Computed values

Nb15SnC8 (space group Cm) | r2SCAN meta-GGA | magnetization M: 0.0 μB/atom
orthorhombic Mn₂CoSn (space group Imm2, orthorhombic) | r2SCAN meta-GGA | magnetization M: 0.0 μB/atom [measured: Mn2CoSn (F-43m): saturation moment per atom 0.745 μB (polycrystal, 5 K, SQUID)]
Al2Mo3O12 (space group Pbcn) | r2SCAN+U | magnetization M: 0.0 μB/atom
orthorhombic YPd₂Ga (space group Pnma, orthorhombic) | r2SCAN meta-GGA | magnetization M: 0.0 μB/atom
Ni27CdSi26 (space group Pm-3m) | r2SCAN meta-GGA | magnetization M: 0.0 μB/atom
LaMoO4 (space group C2/c) | r2SCAN meta-GGA | magnetization M: 0.0 μB/atom
orthorhombic CuMnHfS₄ (space group Imma, orthorhombic) | r2SCAN meta-GGA (remark: the magnetic order is undecided) | magnetization M: 0.0 μB/atom
tetragonal Cu₄Sn (space group I4/m, tetragonal) | r2SCAN meta-GGA | magnetization M: 0.0 μB/atom
CoNi6Cu (space group R-3m) | r2SCAN meta-GGA (remark: the magnetic order is undecided) | magnetization M: 0.8 μB/atom
Ba24RhV7O40 (space group I-4m2) | r2SCAN+U | magnetization M: 0.1 μB/atom
tetragonal Sr₅Mn₅O₁₃ (space group P4/m, tetragonal) | r2SCAN+rVV10 | magnetization M: 0.0 μB/atom
tsumoite (bismuth monotelluride) | r2SCAN+rVV10 | magnetization M: 0.0 μB/atom
Fe3Co4Si (space group I4/mmm) | r2SCAN meta-GGA | magnetization M: 2.0 μB/atom
cubic SrF2 (space group Fm-3m) | r2SCAN+U+rVV10 | magnetization M: 0.0 μB/atom
monoclinic Cs₁₆Cu₁₅AuSe₁₆ (space group C2/m, monoclinic) | HSEsol | magnetization M: 0.0 μB/atom
rhombohedral CdAl₄Sb₄S (space group R3m, rhombohedral) | HSE06 hybrid DFT | magnetization M: 0.0 μB/atom